formula & space group & case & method & remark & result & experiment \\
\hline
Cd$_{3}$PbSe$_{2}$Te$_{2}$ (010) surface & Amm2, no. 38 & 15.1 Å thick layer & HSEsol & - & computed band gap 1.96 eV & - \\
Pd$_{3}$Ti & I4/mmm, no. 139 & neutral missing Pd atom (v$_{Pd}$) (site 2 of 2), 32-atom host supercell & HSEsol & - & density of states within about 0.4 eV of the Fermi level 0.375 states/eV per atom & - \\
MnSrP & P4/nmm, no. 129 & - & GGA-PBEsol & - & density of states within about 0.4 eV of the Fermi level 0.690 states/eV per atom; spin polarisation near the Fermi level -28.77 %; largest spin moment on one atom 1.485 μB & - \\
Pt$_{5}$Co$_{3}$ & Cmmm, no. 65 & neutral missing Pt atom (v$_{Pt}$) (site 2 of 3), 32-atom host supercell & r²SCAN & - & largest spin moment on one atom 2.294 μB & - \\
BaMg5Pt2 & Immm & (010) surface, 8.2 Å film & HSE & - & work function 3.20 eV & - \\
Zn$_{4}$CdSe$_{4}$Te (11-20) surface & R3m, no. 160 & 4.1 Å thick layer & SOGGA & - & electron affinity 3.38 eV & - \\
Sc$_{4}$SiS$_{3}$ & I4/mmm, no. 139 & Te-for-S substitution (Te$_{S}$) (site 1 of 2), 1 of 12 replaced & r²SCAN+SOC & - & density of states within about 0.4 eV of the Fermi level 0.375 states/eV per atom & - \\
Sn$_{3}$Se$_{2}$S$_{4}$ & P-1, no. 2 & - & rev-vdW-DF2 & - & hole mass (harmonic mean over directions) 0.704 m_e & - \\
AlMg$_{3}$Ba$_{2}$Ge$_{4}$ & P-4m2, no. 115 & - & r²SCAN+D3(BJ)-ATM+SOC & - & density of states within about 0.4 eV of the Fermi level 0.173 states/eV per atom & - \\
KC$_{2}$N$_{5}$H$_{4}$O$_{6}$ & P1, no. 1 & two-dimensional (2D) nanosheet, layer count 2 & HSE06+D3 & - & height between the outermost atoms 11.09 Å; mean spacing of the layers 5.319 Å & - \\
chalcopyrite zinc silicon arsenide & - & Fe-for-Si substitution (Fe$_{Si}$), 1 of 8 replaced & HSE & doubtful & computed widest gap near the Fermi level 0.552 eV & undoped ZnSiAs2 (I-42d): band gap = 1.74 eV \\
orthorhombic CuGeO3 & Pmma & As substituting for Ge, 1 in 8 & HSE06+D3(BJ) & not the ground state & computed widest gap near the Fermi level 2.553 eV; net spin moment of the cell 6.997 μB; largest spin moment on one atom 0.746 μB & undoped CuGeO3 (Pmma): optical gap = 3.5 eV (roughly, at an unstated temperature, from the absorption edge) \\
Ni$_{4}$Ti & I4/m, no. 87 & - & SevenNet-l3i5 (machine-learned potential) & - & shear modulus (Hill average) 62.90 GPa; Young's modulus (Hill average) 170.7 GPa; elastic constant C11 261.9 GPa; elastic constant C12 156.3 GPa; elastic constant C13 176.0 GPa; elastic constant C33 251.6 GPa & - \\
Sn4Ge2STe5 & P3m1 & neutral Sn vacancy (site 1 of 4), 36-atom cell & r²SCAN & - & mean outward shift of the defect site's first shell of neighbours 0.570 Å; largest shift of a host atom 0.573 Å & - \\
Cu$_{2}$La$_{3}$ & I4/mmm, no. 139 & - & r²SCAN & - & formation energy -0.10 eV/atom & - \\
Fe$_{17}$Th$_{2}$H$_{3}$ & R-3m, no. 166 & - & GGA-PBEsol & - & lattice constant a 8.434 Å; lattice constant c 12.08 Å & - \\
CuAlTe2 & Pm & sheet, 3 layers & r²SCAN+D3(BJ) & - & ionization potential 4.60 eV & - \\
In$_{4}$Mg$_{4}$Ba$_{5}$ & C2/m, no. 12 & - & PET-OMAD-S (machine-learned potential) & - & formation energy -0.30 eV/atom & - \\
AlPt$_{2}$ & - & (100)-oriented film, approx. thickness 11 Å, Au instead of the outermost Pt & HISS & - & density of states within about 0.2 eV of the Fermi level 0.313 states/eV per atom & - \\
Ti$_{4}$Zr$_{3}$As$_{4}$ & Immm, no. 71 & - & optB88-vdW & doubtful: it includes the strain energy of another functional's geometry & formation energy -0.87 eV/atom & - \\
Zr$_{3}$O$_{2}$ & - & (10-11)-oriented film, approx. thickness 12 Å, Sn instead of the outermost Zr & HSE & doubtful: this k-mesh is coarse for a metal & work function 3.65 eV & - \\
NiRu$_{3}$Sc$_{2}$ & R-3m, no. 166 & - & r²SCAN & - & density of states within about 0.4 eV of the Fermi level 0.778 states/eV per atom & - \\
K$_{4}$RbF$_{5}$ (010) surface & C2/m, no. 12 & 7.6 Å thick layer & HSE & - & surface energy 0.39 J/m2 & - \\
V5Ir & Cmmm & (010) surface, 12.5 Å film & HSE & - & work function 4.86 eV & - \\
Co$_{2}$Ru$_{3}$Mo$_{2}$ & P3m1, no. 156 & - & HSE & doubtful & formation energy 0.12 eV/atom & - \\
TlKS$_{3}$ & Cc, no. 9 & - & DD-RSH-CAM & - & computed widest gap near the Fermi level 1.888 eV; computed gap between filled and empty levels 1.888 eV & - \\
NbTlBa$_{2}$O$_{6}$ & C2/m, no. 12 & P-for-O substitution (P$_{O}$) (4-fold site), 1 of 24 replaced & HSE12s & - & computed widest gap near the Fermi level 1.745 eV; computed gap between filled and empty levels 1.745 eV; net spin moment of the cell 1 μB; largest spin moment on one atom 0.487 μB & - \\
ZrIBr$_{2}$ & Amm2, no. 38 & S-for-Br substitution (S$_{Br}$) (site 1 of 3), 1 of 16 replaced & PET-OMat-S+D3(BJ) (machine-learned potential) & - & substitution energy 0.23 eV & - \\
SnZrS$_{2}$Se$_{2}$ & C2/m, no. 12 & Te-for-Se substitution (Te$_{Se}$) (next to 1 Sn and 2 Zr), 1 of 8 replaced & SOGGA & doubtful: it includes the strain energy of another functional's geometry & substitution energy 0.52 eV & - \\
Sn$_{4}$Au$_{3}$AgSb$_{4}$ & P-43m, no. 215 & - & r²SCAN & - & computed band gap 0.00 eV & - \\
lutetium oxybromide (LuOBr) & R-3m, no. 166 & two-dimensional (2D) nanosheet, thickness 1 layer & rVV10 & - & electron affinity 3.50 eV & - \\
PtTa (110) surface & P4/nmm, no. 129 & 7.1 Å thick layer & r²SCAN+D3(BJ) & - & work function 4.70 eV & - \\